Within DFT (PBEsol), O8Pb5Zn3 (space group Imm2) is found to have a density of 7.468 g/cc, an average nearest-neighbour interatomic distance of 2.100 Å, a cell parameter a of 5.623 Å, a length of lattice vector b of 5.663 Å, a cell parameter along the c axis of 19.00 Å and an average Zn-site bond length (4 nearest neighbors) of 1.995 Å.

W2TaN3 (space group P-6m2) was studied in DFT (PBE), where its density equals 15.48 g/cc, its average nearest-neighbour interatomic distance equals 2.212 Å, its cell parameter a equals 2.903 Å, its cell parameter along the c axis equals 8.685 Å and its average Ta-site bond length (6 nearest neighbors) equals 2.225 Å.

Cl4InNa (space group R-3m) was studied in DFT (PBEsol), where its density equals 3.269 g/cc, its average nearest-neighbour interatomic distance equals 2.647 Å, its cell parameter a equals 4.890 Å, its cell parameter along the c axis equals 20.58 Å and its average first-shell bond length around the Cl site equals 3.014 Å.

PbSiO4 (space group P21) was studied in DFT (PBE), where its density equals 5.026 g/cc, its average nearest-neighbour interatomic distance equals 1.789 Å, its cell parameter a equals 5.267 Å, its length of lattice vector b equals 4.577 Å, its cell parameter along the c axis equals 8.204 Å and its angle β between the conventional lattice vectors a and c equals 90.27 deg.

Within DFT (PBEsol), InB3Al2N6 (space group P3m1) is found to have a density of 4.460 g/cc, an average nearest-neighbour interatomic distance of 1.670 Å, a cell parameter a of 2.904 Å, a cell parameter along the c axis of 14.55 Å and an average B-site bond length (4 nearest neighbors) of 1.692 Å.

C5MoNb2Ti2 (space group R-3m) was studied in DFT (PBE), where its density equals 6.809 g/cc, its average nearest-neighbour interatomic distance equals 2.195 Å, its cell parameter a equals 3.118 Å, its cell parameter along the c axis equals 38.02 Å and its average Ti-site bond length (6 nearest neighbors) equals 2.190 Å.

C2HfW (space group P4/mmm) was studied in DFT (PBE), where its density equals 14.13 g/cc and its average nearest-neighbour interatomic distance equals 2.236 Å.

MoReSe4 (space group P-6m2) was studied in PBE+D3(BJ), where its density equals 8.492 g/cc, its average nearest-neighbour interatomic distance equals 2.527 Å, its cell parameter a equals 3.272 Å, its cell parameter along the c axis equals 12.61 Å and its average Mo-site bond length (6 nearest neighbors) equals 2.529 Å.

Within DFT (PBEsol), 9R Li (space group R-3m) is found to have a density of 0.569 g/cc, an average nearest-neighbour interatomic distance of 3.047 Å, a cell parameter a of 3.047 Å, a cell parameter along the c axis of 22.69 Å and a closest interatomic contact involving lithium of 3.047 Å. As measured, Li (R-3m) has a = 3.101, c = 22.765 Å (9-layer polytype, polycrystal, 20 K, neutron powder diffraction by Berliner et al.). As measured, Li (Im-3m) has a density of 0.534 g/cm³ (specific gravity).

Within DFT (PBE), TiVC2 (space group P4/mmm) is found to have a density of 5.317 g/cc and an average nearest-neighbour interatomic distance of 2.119 Å.

Within r2SCAN+D3(BJ), S (space group P3_221) is found to have a density of 2.236 g/cc, an average nearest-neighbour interatomic distance of 2.056 Å, a cell parameter a of 7.536 Å and a closest interatomic contact involving sulfur of 2.053 Å. Experiment gives S (Fddd) a density of 2 g/cm³ (293 K, crystalline).

cubic fluorite O2Sn (P = 3 GPa) was studied in DFT (PBE), where its density equals 7.474 g/cc, its average nearest-neighbour interatomic distance equals 2.215 Å and its average Sn-site bond length (8 nearest neighbors) equals 2.215 Å. In the lab, O2Sn (tetragonal, P42/mnm) at ambient pressure shows a density of 6950 kg/m³ (293 K).

Co3Rh (space group P-6m2) was studied in DFT (PBEsol), where its density equals 10.19 g/cc, its average nearest-neighbour interatomic distance equals 2.460 Å, its cell parameter a equals 2.553 Å, its cell parameter along the c axis equals 8.072 Å and its average Rh-site bond length (12 nearest neighbors) equals 2.562 Å.

Within r2SCAN meta-GGA, Al3C5Ti3 (space group P6_3/mmc) is found to have a density of 4.039 g/cc, an average nearest-neighbour interatomic distance of 2.051 Å, a cell parameter a of 3.211 Å, a cell parameter along the c axis of 26.21 Å and an average Ti-site bond length (6 nearest neighbors) of 2.247 Å.

C2SiTi (space group P3m1) was studied in DFT (PBEsol), where its density equals 3.573 g/cc, its average nearest-neighbour interatomic distance equals 1.931 Å, its cell parameter a equals 3.191 Å, its cell parameter along the c axis equals 15.81 Å and its average Ti-site bond length (4 nearest neighbors) equals 2.002 Å.

Al5CdCu3Mn3 (space group P4mm) was studied in DFT (PBEsol), where its density equals 6.303 g/cc, its average nearest-neighbour interatomic distance equals 2.574 Å, its cell parameter a equals 2.808 Å, its cell parameter along the c axis equals 20.15 Å and its average Cd-site bond length (12 nearest neighbors) equals 2.810 Å.

α-Sn was studied in r2SCAN meta-GGA, where its density equals 5.570 g/cc, its average nearest-neighbour interatomic distance equals 2.843 Å, its cell parameter a equals 6.566 Å and its average Sn-site bond length (4 nearest neighbors) equals 2.843 Å. Experimentally, Sn (Fd-3m) has a density of 5.85 g/cm³ (α) and a = 6.489 Å (α, diamond, below 13 C).

AuCl (space group Fm-3m) was studied in DFT (PBEsol), where its density equals 9.604 g/cc, its average nearest-neighbour interatomic distance equals 2.719 Å, its cell parameter a equals 5.437 Å and its average Au-site bond length (6 nearest neighbors) equals 2.719 Å. In experiments on AuCl (orthorhombic), the density is 7.6 g/cm³ (298 K).

Ag3Pd3Sn2 (space group Pmm2) was studied in DFT (PBEsol), where its density equals 10.93 g/cc, its average nearest-neighbour interatomic distance equals 2.839 Å, its cell parameter a equals 4.618 Å, its length of lattice vector b equals 5.821 Å, its cell parameter along the c axis equals 4.974 Å and its average Pd-site bond length (12 nearest neighbors) equals 2.868 Å.

Fe5Co2Pt3 (space group P4/mmm) was studied in DFT (PBE), where its density equals 12.51 g/cc, its average nearest-neighbour interatomic distance equals 2.555 Å, its cell parameter a equals 2.750 Å, its cell parameter along the c axis equals 17.25 Å and its average Pt-site bond length (12 nearest neighbors) equals 2.713 Å.

Li2Ta4O11 (space group R-3c) was studied in r2SCAN meta-GGA, where its density equals 7.397 g/cc, its average nearest-neighbour interatomic distance equals 1.972 Å, its cell parameter a equals 6.228 Å, its cell parameter along the c axis equals 36.64 Å and its average Li-site bond length (7 nearest neighbors) equals 2.525 Å.

N2SiZn (space group R3m) was studied in DFT (PBE), where its density equals 4.678 g/cc, its average nearest-neighbour interatomic distance equals 1.790 Å, its cell parameter a equals 3.086 Å, its cell parameter along the c axis equals 15.69 Å and its average Si-site bond length (4 nearest neighbors) equals 1.835 Å.

Within DFT (PBEsol), wurtzite MgSe (space group P63mc) is found to have a density of 3.280 g/cc, an average nearest-neighbour interatomic distance of 2.569 Å, a cell parameter a of 4.219 Å, a cell parameter along the c axis of 6.782 Å and a closest interatomic contact involving magnesium of 2.569 Å. As measured, MgSe (P63mc) has a = 4.145, c = 6.723 Å (hexagonal). As measured, MgSe (phase not stated) has a density of 4.21 g/cm³.

Within DFT (PBEsol), ordered Ba0.5Sr0.5TiO3 (space group Amm2) is found to have a density of 5.626 g/cc, an average nearest-neighbour interatomic distance of 2.073 Å, a cell parameter a of 7.862 Å, a length of lattice vector b of 5.589 Å, a cell parameter along the c axis of 5.598 Å and an average Ti-site bond length (6 nearest neighbors) of 1.976 Å.

Within DFT (PBE), ordered In0.4Ga0.4Al0.2N (space group C222_1) is found to have a density of 5.902 g/cc, an average nearest-neighbour interatomic distance of 2.006 Å, a cell parameter a of 4.701 Å, a length of lattice vector b of 23.74 Å and a cell parameter along the c axis of 4.700 Å.

C (space group Fd-3m) was studied in DFT (PBEsol), where its density equals 3.546 g/cc, its average nearest-neighbour interatomic distance equals 1.540 Å, its cell parameter a equals 3.557 Å and its closest interatomic contact involving carbon equals 1.540 Å. In experiments on it, the density is 3.5 g/cm³ (diamond, CVD) and a = 3.567 Å (diamond, natural diamond).

Ba2FeLaO6 (space group Fm-3m) was studied in DFT (PBE), where its density equals 6.200 g/cc, its average nearest-neighbour interatomic distance equals 2.154 Å, its cell parameter a equals 8.461 Å and its average Ba-site bond length (6 nearest neighbors) equals 3.000 Å.

Al2As3In (space group P3m1) was studied in DFT (PBEsol), where its density equals 4.428 g/cc, its average nearest-neighbour interatomic distance equals 2.482 Å, its cell parameter a equals 4.112 Å, its cell parameter along the c axis equals 10.08 Å and its average As-site bond length (4 nearest neighbors) equals 2.520 Å.

Within DFT (PBE), N4PbSi2 (space group Cc) is found to have a density of 6.260 g/cc, an average nearest-neighbour interatomic distance of 1.790 Å, a cell parameter a of 6.717 Å, a length of lattice vector b of 10.15 Å, a cell parameter along the c axis of 5.904 Å and an angle β between the conventional lattice vectors a and c of 122.7 deg.

Within DFT (PBEsol), ordered Cd0.25Hg0.75Se0.25Te0.75 (space group Pmm2) is found to have a density of 7.400 g/cc, an average nearest-neighbour interatomic distance of 2.742 Å, a cell parameter a of 4.539 Å, a length of lattice vector b of 9.082 Å, a cell parameter along the c axis of 6.401 Å and an average Hg-site bond length (4 nearest neighbors) of 2.790 Å.

Within rev-vdW-DF2, ordered Ti0.5Zr0.5Te2 (space group P2/m) is found to have a density of 6.387 g/cc, an average nearest-neighbour interatomic distance of 2.810 Å, a cell parameter a of 6.580 Å, a length of lattice vector b of 3.837 Å, a cell parameter along the c axis of 6.688 Å and an angle β between the conventional lattice vectors a and c of 90.11 deg. Measurements on Ti0.5Zr0.5Te2 (P2/m) find c = 6.55 Å (X-ray diffraction, on the paper's own axes).

BrKO3 (space group R3m) (+1.6% strain applied along the [1-100] axis) was studied in DFT (PBE), where its density equals 2.970 g/cc, its average nearest-neighbour interatomic distance equals 1.930 Å, its minimum first-shell distance around Br equals 1.691 Å, its first-shell Br bond distance (max.) equals 1.693 Å and its average lateral strain equals -0.489 %. In the lab, unstrained BrKO3 (R3m) shows a density of 3270 kg/m³ (291 K).